r²SCAN predicts that a (110) slab of cubic lithium fluoride (LiF) (No. 225) (12.9 Å thick) has a nearest-neighbor distance averaged over all atoms of 1.941 Å, a distance between the top and bottom atomic planes of the slab of 11.21 Å and a closest atom–atom distance of 1.872 Å.
In the lab, LaScO3 (perovskite, Pnma) shows a density of 5.786 g/cm³ (from unit-cell volume). LDA gives LaScO3 (C2/m) a calculated density of 5.561 g/cm^3, a nearest-neighbor distance averaged over all atoms of 2.088 Å, a lattice parameter a of 13.28 Å, a cell length b of 3.353 Å, a c-axis lattice parameter of 6.679 Å and a β angle of the conventional unit cell of 111.4 °.
PET-OMat-S+D3(BJ) (machine-learned potential) predicts that CuAu-I Al0.5Ga0.5As has an elastic-constant Debye temperature T_D of 348.1 K.
PBE predicts that the trigonal Mg3SSe2 (11-20) surface (No. 156) (6.2 Å thick) has an E_surf of 0.5 J/m2.
SevenNet-l3i5 (machine-learned potential) predicts that the tetragonal RhPb2 (101) surface (No. 140) (11.2 Å thick) has an E_surf of 0.5 J/m2.
PBEsol predicts that monoclinic TiGeN2O (No. 9) has a Ti–neighbour distance averaged over the 4 closest atoms of 1.883 Å and a Ge–neighbour distance averaged over the 4 closest atoms of 1.832 Å.
HSE03 gives Sn on the As site in hexagonal KHgAs (No. 194) (Sn doping level: 5.56%) (remark: doubtful) a net spin magnetization integrated over the cell of 1 μB.
In experiments on Al2O3 (C2/m), the volume is 9.37 Å³/atom (diffraction). MACE-MPA-0 (machine-learned potential) gives theta-aluminium oxide an average volume per atom of 10 Å³/atom.